CuAl2-type TiN2 (110) by PBE => surface energy σ 1.57 J m-2
tetragonal LuOI (P4/nmm) by r2SCAN+rVV10 => average volume per atom 22.5 Å³/atom; vs experimental value: volume = 22.80 Å³/atom (293 K, diffraction)
trigonal SnBiTe (P3m1) by r2SCAN+rVV10 => formation energy from the elements -0.17 eV/atom
tetragonal BiPd6Ca (I4/mmm) by r2SCAN => average volume per atom 17.2 Å³/atom
hexagonal 4H-SiC with Ga at a doping level of 10^18.05 cm⁻³ (growth conditions: 1400 °C, anion share 1) by VASP (PBEsol) => log₁₀(p/cm⁻³) 17.49, dopant supersaturation -0.238 eV
LiScZrTe4 (P3m1) by r2SCAN+D4 => formation energy from the elements -1.20 eV/atom
rhombohedral BiTlTe2 (0001) (R-3m) by r2SCAN => valence band maximum below the vacuum level 4.29 eV
orthorhombic RhLaGe2 (Cmcm) by r2SCAN => theoretical density 7.77 g/cm^3, E_coh 5.21 eV/atom, DOS at the Fermi level 0.442 per eV per atom
Ga9Al7O24 (Pm) by r2SCAN => theoretical density 5.02 g/cm^3, energy relative to the most stable decomposition products 3 meV atom⁻¹, E_coh 5.59 eV/atom
rhombohedral Ce4Li2N4Se3 (R-3m) by r2SCAN+rVV10 => average volume per atom 18.0 Å³/atom
orthorhombic GdSI (Pmmn) by r2SCAN => magnetization μ_0M (r2SCAN) 0.00 T
tetragonal Li2CN2 (I4/mmm) by r2SCAN+rVV10 => average volume per atom 11.5 Å³/atom; vs experimental value: volume = 11.78 Å³/atom (diffraction)
Sr dopant in Al30Ga6N36 by HSE06 level and multiphonon plus radiative capture, with detailed balance => DLTS signal peak temperature T_p 761 K
ZrTaC2 (R-3m) by r2SCAN => magnetic moment per atom 0.00 μ_B/atom
orthorhombic AlSbO4 (010) (Cmmm) by r2SCAN+rVV10 => semilocal ionization energy 8.18 eV, electron affinity (semilocal DFT) 5.83 eV
tetragonal Ni4HoAs2 (P4_2/mnm) by r2SCAN => formation energy from the elements -0.66 eV/atom
orthorhombic CsNO2 (Cmcm) by r2SCAN => magnetic moment per atom 0.00 μ_B/atom
monoclinic Ta3S2 (P2/c) by r2SCAN => magnetic moment per atom 0.00 μ_B/atom
beta-ZrSi (Cmcm) by r2SCAN+rVV10 => magnetic moment per atom 0.00 μ_B/atom
SnS with 10% SnSe, doped with 10^18.55 cm⁻³ Li, grown at 400 °C with anion share 1 by our DFT code (r2SCAN) (remark: an upper limit) => log₁₀ of the charge carried by compensating defects in e per cm³ 12
orthorhombic NiSrGe (Cmce) by r2SCAN => formation energy from the elements -0.55 eV/atom
orthorhombic NiDyGe2 (110) (Cmcm), no spin by r2SCAN => workfunction 3.46 eV
gallium-doped silicon with a dopant concentration of 10^18.7 cm⁻³, grown at 750 °C under a hydrogen partial pressure of 10^−1 bar and subsequently annealed at 300 °C by HSE (25% exact exchange in Si, 33% in Ge) defect energies with mass action => log₁₀(p/cm⁻³) 18.48, dopant supersaturation -0.165 eV
Nb2Hg2O7 pyrochlore by r2SCAN => average volume per atom 13.1 Å³/atom